Calculated properties

## SnSi$_2$C$_3$ (space group P6$_3$mc, no. 186)
DFT (PBEsol) results
elastic stiffness constant C$_{13}$: 61.79 GPa
elastic stiffness constant C$_{33}$: 459.8 GPa
elastic stiffness constant C$_{44}$: 107.8 GPa
ν (Hill average): 0.207
calculated Vickers hardness (empirical relation): 20.19 GPa
aggregate compressional wave velocity V$_P$: 8.674 km/s

## SnSi$_5$C$_6$ (space group R3, no. 146)
GFN1-xTB (tight binding) results
elastic stiffness constant C$_{13}$: 80.24 GPa
elastic stiffness constant C$_{33}$: 435.6 GPa
elastic stiffness constant C$_{44}$: 95.54 GPa
ν (Hill average): 0.243
calculated Vickers hardness (empirical relation): 17.98 GPa
aggregate compressional wave velocity V$_P$: 9.418 km/s

## Mg$_2$TiGeO$_6$ (space group R3, no. 146)
DFT (PBEsol) results
elastic stiffness constant C$_{13}$: 92.31 GPa
elastic stiffness constant C$_{33}$: 275.2 GPa
elastic stiffness constant C$_{44}$: 81.36 GPa
ν (Hill average): 0.281
aggregate compressional wave velocity V$_P$: 8.198 km/s
v$_t$ (polycrystal): 4.523 km/s

## KTlI$_2$ (space group P$\bar{3}$m1, no. 164)
DFT-LDA results
elastic stiffness constant C$_{13}$: 16.31 GPa
elastic stiffness constant C$_{33}$: 27.53 GPa
elastic stiffness constant C$_{44}$: 14.64 GPa

## PdPtSbBi (space group P3m1)
DFT (PBE) results
elastic stiffness constant C$_{13}$: 89.94 GPa
elastic stiffness constant C$_{33}$: 139.4 GPa
elastic stiffness constant C$_{44}$: 34.05 GPa

## columbium carbide (space group P$\bar{6}$m2, no. 187), lattice fixed to that of NbN
DFT (PBE) results
elastic stiffness constant C$_{13}$: 168.8 GPa
elastic stiffness constant C$_{33}$: 790.5 GPa
elastic stiffness constant C$_{44}$: 59.51 GPa

## TaWC (space group P3m1, no. 156)
DFT (PBEsol) results
elastic stiffness constant C$_{13}$: 195.5 GPa
elastic stiffness constant C$_{33}$: 548.8 GPa
elastic stiffness constant C$_{44}$: 157.8 GPa
ν (Hill average): 0.260
aggregate compressional wave velocity V$_P$: 5.734 km/s
v$_t$ (polycrystal): 3.264 km/s

## Zn₃SSeTe (space group P3m1)
DFT (PBE) results
elastic stiffness constant C$_{13}$: 30.71 GPa
elastic stiffness constant C$_{33}$: 104.6 GPa
elastic stiffness constant C$_{44}$: 22.69 GPa
ν (Hill average): 0.291
aggregate compressional wave velocity V$_P$: 4.238 km/s
v$_t$ (polycrystal): 2.302 km/s

## NbCu (space group P4/mmm, no. 123)
DFT (PBE) results
elastic stiffness constant C$_{13}$: 129.0 GPa
elastic stiffness constant C$_{33}$: 226.6 GPa
elastic stiffness constant C$_{44}$: 102.1 GPa
ν (Hill average): 0.352
aggregate compressional wave velocity V$_P$: 5.207 km/s
v$_t$ (polycrystal): 2.490 km/s

## CuSn (space group P63/mmc), on the lattice of AuSn
DFT (PBEsol) results
elastic stiffness constant C$_{13}$: 9.56 GPa
elastic stiffness constant C$_{33}$: 43.75 GPa
elastic stiffness constant C$_{44}$: 20.23 GPa
ν (Hill average): 0.203
aggregate compressional wave velocity V$_P$: 2.738 km/s
v$_t$ (polycrystal): 1.672 km/s

## RuNiAl2 (space group P4/mmm)
DFT (PBE) results
elastic stiffness constant C$_{13}$: 114.7 GPa
elastic stiffness constant C$_{33}$: 312.0 GPa
elastic stiffness constant C$_{44}$: 106.3 GPa

## Ga$_2$AlP$_2$As (space group P3m1, no. 156)
DFT (PBEsol) results
elastic stiffness constant C$_{13}$: 39.70 GPa
elastic stiffness constant C$_{33}$: 162.0 GPa
elastic stiffness constant C$_{44}$: 41.51 GPa
ν (Hill average): 0.254
calculated Vickers hardness (empirical relation): 7.151 GPa
aggregate compressional wave velocity V$_P$: 5.998 km/s

## MoSeTe (space group P-6m2)
PBE+D3(BJ) results
elastic stiffness constant C$_{13}$: 13.81 GPa
elastic stiffness constant C$_{33}$: 66.94 GPa
elastic stiffness constant C$_{44}$: 26.62 GPa

## CuAu-ordered In$_{0.5}$Ga$_{0.5}$Sb (space group P$\bar{4}$m2, no. 115)
DFT-LDA results
remark: doubtful
elastic stiffness constant C$_{13}$: 38.61 GPa
elastic stiffness constant C$_{33}$: 75.23 GPa
elastic stiffness constant C$_{44}$: 32.95 GPa

## Ge$_2$SnTiO$_6$ (space group R3m, no. 160)
DFT (PBE) results
elastic stiffness constant C$_{13}$: 59.21 GPa
elastic stiffness constant C$_{33}$: 140.2 GPa
elastic stiffness constant C$_{44}$: 27.13 GPa
ν (Hill average): 0.353
aggregate compressional wave velocity V$_P$: 5.598 km/s
v$_t$ (polycrystal): 2.671 km/s

## HfWN$_2$ (space group P$\bar{6}$m2, no. 187)
DFT (PBEsol) results
elastic stiffness constant C$_{13}$: 205.7 GPa
elastic stiffness constant C$_{33}$: 460.1 GPa
elastic stiffness constant C$_{44}$: 162.0 GPa
ν (Hill average): 0.273
aggregate compressional wave velocity V$_P$: 5.956 km/s
v$_t$ (polycrystal): 3.327 km/s

## TiSiC2 (space group R3m)
DFT (PBEsol) results
elastic stiffness constant C$_{13}$: 101.5 GPa
elastic stiffness constant C$_{33}$: 371.9 GPa
elastic stiffness constant C$_{44}$: 24.16 GPa
ν (Hill average): 0.347

## 4H-metallic silver
DFT (PBEsol) results
elastic stiffness constant C$_{13}$: 83.92 GPa
elastic stiffness constant C$_{33}$: 192.9 GPa
elastic stiffness constant C$_{44}$: 31.78 GPa
ν (Hill average): 0.367
aggregate compressional wave velocity V$_P$: 3.898 km/s
v$_t$ (polycrystal): 1.786 km/s
experiment: Ag (Fm-3m): Poisson's ratio 0.38 (298 K), longitudinal speed of sound 3704 m/s (293 K), transverse speed of sound 1600 m/s, or 1.6 km/s

## In$_5$GaP$_6$ (space group P31m, no. 157)
r2SCAN meta-GGA results
elastic stiffness constant C$_{13}$: 36.42 GPa
elastic stiffness constant C$_{33}$: 144.5 GPa
elastic stiffness constant C$_{44}$: 30.54 GPa
ν (Hill average): 0.279
calculated Vickers hardness (empirical relation): 5.549 GPa
aggregate compressional wave velocity V$_P$: 5.083 km/s

## GeAl$_2$HfO$_6$ (space group P4/mmm, no. 123)
DFT (PBE) results
elastic stiffness constant C$_{13}$: 118.5 GPa
elastic stiffness constant C$_{33}$: 342.4 GPa
elastic stiffness constant C$_{44}$: 111.7 GPa
ν (Hill average): 0.255
aggregate compressional wave velocity V$_P$: 7.303 km/s
v$_t$ (polycrystal): 4.190 km/s

## Al$_3$PAs$_2$ (space group P3m1, no. 156)
DFT (PBEsol) results
elastic stiffness constant C$_{13}$: 40.66 GPa
elastic stiffness constant C$_{33}$: 149.1 GPa
elastic stiffness constant C$_{44}$: 36.55 GPa
ν (Hill average): 0.271
calculated Vickers hardness (empirical relation): 6.274 GPa
aggregate compressional wave velocity V$_P$: 6.339 km/s

## α-cobalt metal (space group P6$_3$/mmc, no. 194)
DFT (PBEsol) results
elastic stiffness constant C$_{13}$: 128.4 GPa
elastic stiffness constant C$_{33}$: 466.6 GPa
elastic stiffness constant C$_{44}$: 111.8 GPa
highest spin moment of any atom: 1.655 μ_B
ν (Hill average): 0.284
aggregate compressional wave velocity V$_P$: 6.565 km/s
experiment: C13 103 GPa (single crystal, 298 K), C33 358 GPa (hexagonal, single crystal, 298 K, adiabatic), C44 75.3 GPa (hcp, single crystal, 298 K), ordered moment 1.71 μB (powder, for Co), Poisson's ratio 0.32 (α (hexagonal)), longitudinal speed of sound 5.88 km/s (293 K)

## potassium aluminium tetrafluoride (space group I$\bar{4}$m2, no. 119)
DFT-LDA results
elastic stiffness constant C$_{13}$: 24.48 GPa
elastic stiffness constant C$_{33}$: 48.50 GPa
elastic stiffness constant C$_{44}$: 19.34 GPa

## tantalum disilicide (space group I4/mmm, no. 139)
DFT (PBEsol) results
elastic stiffness constant C$_{13}$: 107.9 GPa
elastic stiffness constant C$_{33}$: 432.2 GPa
elastic stiffness constant C$_{44}$: 195.9 GPa
ν (Hill average): 0.192
aggregate compressional wave velocity V$_P$: 6.539 km/s
v$_t$ (polycrystal): 4.037 km/s
experiment: TaSi2 (P6222): Poisson's ratio 0.19 (295 K, resonant ultrasound)

## ordered ZnSe$_{0.5}$Te$_{0.5}$ (space group P3m1, no. 156)
PBEsol+D3 results
elastic stiffness constant C$_{13}$: 36.62 GPa
elastic stiffness constant C$_{33}$: 120.7 GPa
elastic stiffness constant C$_{44}$: 20.65 GPa
ν (Hill average): 0.319
aggregate compressional wave velocity V$_P$: 4.062 km/s
v$_t$ (polycrystal): 2.096 km/s

## ordered Sn$_{0.5}$Ge$_{0.5}$O$_2$ (space group P$\bar{4}$2$_1$m, no. 113)
r2SCAN meta-GGA results
elastic stiffness constant C$_{13}$: 160.1 GPa
elastic stiffness constant C$_{33}$: 506.3 GPa
elastic stiffness constant C$_{44}$: 118.0 GPa
ν (Hill average): 0.275
aggregate compressional wave velocity V$_P$: 7.633 km/s
v$_t$ (polycrystal): 4.251 km/s

## Al3As2Sb (space group P3m1)
revPBE+D3(BJ) results
elastic stiffness constant C$_{13}$: 35.69 GPa
elastic stiffness constant C$_{33}$: 137.2 GPa
elastic stiffness constant C$_{44}$: 32.86 GPa
ν (Hill average): 0.267
calculated Vickers hardness (empirical relation): 5.710 GPa
aggregate compressional wave velocity V$_P$: 5.426 km/s

## hcp elemental iron (space group P6$_3$/mmc, no. 194)
DFT (PBEsol) results
elastic stiffness constant C$_{13}$: 162.9 GPa
elastic stiffness constant C$_{33}$: 675.0 GPa
elastic stiffness constant C$_{44}$: 191.1 GPa

## HfMoN$_2$ (space group P$\bar{6}$m2, no. 187)
vdW-DF-cx results
elastic stiffness constant C$_{13}$: 215.1 GPa
elastic stiffness constant C$_{33}$: 502.5 GPa
elastic stiffness constant C$_{44}$: 115.7 GPa
ν (Hill average): 0.311
aggregate compressional wave velocity V$_P$: 6.432 km/s
v$_t$ (polycrystal): 3.370 km/s

## ordered Ga$_{0.2}$Al$_{0.8}$P (space group R3m, no. 160)
DFT (PBEsol) results
elastic stiffness constant C$_{13}$: 45.95 GPa
elastic stiffness constant C$_{33}$: 167.8 GPa
elastic stiffness constant C$_{44}$: 41.39 GPa
ν (Hill average): 0.270
calculated Vickers hardness (empirical relation): 7.094 GPa
aggregate compressional wave velocity V$_P$: 7.424 km/s

## AlInO$_3$ (space group R3c, no. 161)
DFT-LDA results
elastic stiffness constant C$_{13}$: 100.9 GPa
elastic stiffness constant C$_{33}$: 265.2 GPa
elastic stiffness constant C$_{44}$: 100.1 GPa

## Mg4Ta2S9 (space group P-3c1)
DFT (PBEsol) results
elastic stiffness constant C$_{13}$: 48.28 GPa
elastic stiffness constant C$_{33}$: 128.2 GPa
elastic stiffness constant C$_{44}$: 7.84 GPa
ν (Hill average): 0.395
aggregate compressional wave velocity V$_P$: 4.804 km/s
v$_t$ (polycrystal): 2.005 km/s